Computed values

MgZnO2 [P3m1], (11-20) surface, 6.6 Å film / PBE0@PBE / calculated smallest direct gap 4.684 eV [measured: MgZnO2 (alloy, P63mc): band gap = 4.5 eV (film)]
rhombohedral CaTlScN₂(112̄0) slab [No. 160], 6.8 Å thick film / DFT (PBE) / calculated smallest direct gap 1.361 eV
tetragonal BaMoS₄(001) slab [No. 88], 8.1 Å thick film / HSE06@PBE / calculated smallest direct gap 2.397 eV
orthorhombic ordered Ga₀.₂Al₀.₈P [No. 44] / HSE06@PBE / calculated smallest direct gap 2.345 eV
tetragonal ZnS [No. 136] / HSE06@PBE / calculated smallest direct gap 3.449 eV [measured: ZnS (zincblende, F-43m): band gap = 3.7 eV (300 K)]
LiC [Immm], (010) surface, 16.9 Å film / DFT (PBEsol) / calculated smallest direct gap 2.684 eV
NaInO2 [R-3m] / HSE06@PBE / calculated smallest direct gap 3.341 eV [measured: band gap = 3.9 eV (rhombohedral delafossite, powder, diffuse reflectance spectroscopy)]
2H-WTe₂ [No. 194] / HSE06@PBE / calculated smallest direct gap 1.532 eV
orthorhombic ordered Ga₀.₅Al₀.₅Sb(010) slab [No. 26], 7.5 Å thick film / HSE06@PBE / calculated smallest direct gap 1.425 eV
orthorhombic Na₂S(001) slab [No. 62], 16.6 Å thick film / DFT (PBE) / calculated smallest direct gap 1.950 eV
HfZr2S6 [P-3m1], (11-20) surface, 4.7 Å film / hybrid DFT (HSE06) / calculated smallest direct gap 1.417 eV
rhombohedral AlBN₂(112̄0) slab [No. 160], 7.1 Å thick film / DFT (PBEsol) / calculated smallest direct gap 2.269 eV
β-TaNO(001) slab [No. 14], 10.3 Å thick film / DFT (PBE) / calculated smallest direct gap 1.866 eV [measured: bulk TaNO (P21/c): smallest direct gap = 2.67 eV (powder, optical)]
Ga3PAs2 [Imm2] / HSE06@PBE / calculated smallest direct gap 1.720 eV
trigonal ordered GaP₀.₅As₀.₅ [No. 156] / revPBE / calculated smallest direct gap 1.010 eV [measured: GaP0.5As0.5 (alloy, F-43m): smallest direct gap = 2.04 eV (polycrystal, 1e+17 carriers per cm³, 300 K, electroreflectance)]
rhombohedral ordered In₀.₄Ga₀.₄Al₀.₂As(112̄0) slab [No. 160], 6.3 Å thick film / DFT (PBE) / calculated smallest direct gap 0.672 eV